Computed values

We ran r²SCAN+U on KV4O5 (space group P1, #1) and found that its maximum local magnetic moment is 2.20 Bohr magnetons, its μ_0M_s is 0.00 T and its energy of the lowest non-ferromagnetic order relative to the ferromagnetic state is -204 meV per magnetic atom.
We ran r²SCAN+U on LiCr2O4 (space group C2/c) and found that its maximum local magnetic moment is 2.34 Bohr magnetons, its μ_0M_s is 0.00 T and its energy of the lowest non-ferromagnetic order relative to the ferromagnetic state is -6 meV per magnetic atom.
We ran r²SCAN+U on Ca2MnTeO6 (space group R-3, #148) and found that its maximum local magnetic moment is 4.20 Bohr magnetons, its μ_0M_s is 0.00 T and its energy of the lowest non-ferromagnetic order relative to the ferromagnetic state is -19.4 meV per magnetic atom.
We ran r²SCAN on Ho5In3 (space group I4/m, #87) (remark: 4f moments left out; the magnetic order is undecided) and found that its maximum local magnetic moment is 0.73 Bohr magnetons, its μ_0M_s is 0.06 T and its abs(P(EF)) is 25 %.
When Li2MnSiO4 (space group P1, #1) is calculated with r²SCAN+U, the maximum local magnetic moment is 4.05 Bohr magnetons, the μ_0M_s is 0.00 T and the energy of the lowest non-ferromagnetic order relative to the ferromagnetic state is -34 meV per magnetic atom.
When 12R-Ba4Mn3NbO12 is calculated with r²SCAN, the maximum local magnetic moment is 2.96 Bohr magnetons and the μ_0M_s is 0.44 T.
We ran r²SCAN+U on ZnMn2(BO3)2 (space group P21212, #18) and found that its maximum local magnetic moment is 4.24 Bohr magnetons, its μ_0M_s is 0.00 T and its energy of the lowest non-ferromagnetic order relative to the ferromagnetic state is -13.5 meV per magnetic atom.
We ran r²SCAN+U on KMn5O10 (space group C2/m) (remark: the magnetic order is undecided) and found that its maximum local magnetic moment is 3.30 Bohr magnetons, its μ_0M_s is 0.40 T and its energy of the lowest non-ferromagnetic order relative to the ferromagnetic state is 0.0 meV per magnetic atom.
When Y2Mn6O9 (space group P-31m, #162) is calculated with r²SCAN+U, the maximum local magnetic moment is 4.20 Bohr magnetons, the μ_0M_s is 0.00 T and the energy of the lowest non-ferromagnetic order relative to the ferromagnetic state is -37 meV per magnetic atom.
When CrO (space group Pm-3m, #221) is calculated with r²SCAN+U (remark: the magnetic order is undecided), the maximum local magnetic moment is 2.60 Bohr magnetons, the μ_0M_s is 0.00 T and the abs(P(EF)) is 0.0 %.
When Cr2SiO4 (space group Fddd, #70) is calculated with HSE, the maximum local magnetic moment is 3.01 Bohr magnetons, the μ_0M_s is 0.00 T and the energy of the lowest non-ferromagnetic order relative to the ferromagnetic state is -136 meV per magnetic atom.
When NaMnO2 (space group R-3, #148) is calculated with r²SCAN+U, the maximum local magnetic moment is 3.22 Bohr magnetons, the μ_0M_s is 0.00 T and the energy of the lowest non-ferromagnetic order relative to the ferromagnetic state is -124 meV per magnetic atom. In the lab, NaMnO2 (C2/m) shows an ordered moment of 2.92 μB (for Mn).
When Mn2Co4GaP (space group I41/amd, #141) is calculated with r²SCAN, the maximum local magnetic moment is 3.12 Bohr magnetons, the μ_0M_s is 1.32 T, the abs(P(EF)) is 90 % and the energy of the lowest non-ferromagnetic order relative to the ferromagnetic state is 160 meV per magnetic atom.
When Rb2MnSe4 (space group I-42d) is calculated with r²SCAN, the maximum local magnetic moment is 4.19 Bohr magnetons, the μ_0M_s is 0.00 T and the energy of the lowest non-ferromagnetic order relative to the ferromagnetic state is -39 meV per magnetic atom.
We ran r²SCAN+U on Sr2NiRuO6 (space group I4/m, #87) and found that its maximum local magnetic moment is 1.72 Bohr magnetons, its μ_0M_s is 0.39 T, its abs(P(EF)) is 100 % and its energy of the lowest non-ferromagnetic order relative to the ferromagnetic state is 24 meV per magnetic atom.
When V2FePt3 (space group C2/m, #12) is calculated with r²SCAN, the maximum local magnetic moment is 3.19 Bohr magnetons, the μ_0M_s is 0.00 T and the abs(P(EF)) is 0.0 %.